orthorhombic SiS2 was studied in PBE+D3(BJ), where its unit-cell edge length a equals 5.391 Å, its unit-cell parameter b equals 9.545 Å and its unit-cell edge length c equals 5.520 Å. Measurements on SiS2 (Ibam) find a = 5.564 Å (structure determination, on the paper's own axes).
Within AM05, a monoclinic ZnSiO3(100) slab (space group C2/m) (17.8 Å film) is found to have an E_vac − E_CBM of 4.87 eV.
rock salt TiN was studied in DFT (LDA), where its volume per atom equals 9.1 Å^3/atom. Measurements on TiN (Fm-3m) find a volume of 9.51 Å³/atom (diffraction).
Within DFT-PBEsol, a neutral Ti vacancy (site 1 of 2) in Ti4HgPbC2 (space group P-6m2) (32-atom cell) is found to have an average nearest-neighbor outward relaxation at the defect site of 0.088 Å and a maximum change in position of a host atom of 0.088 Å.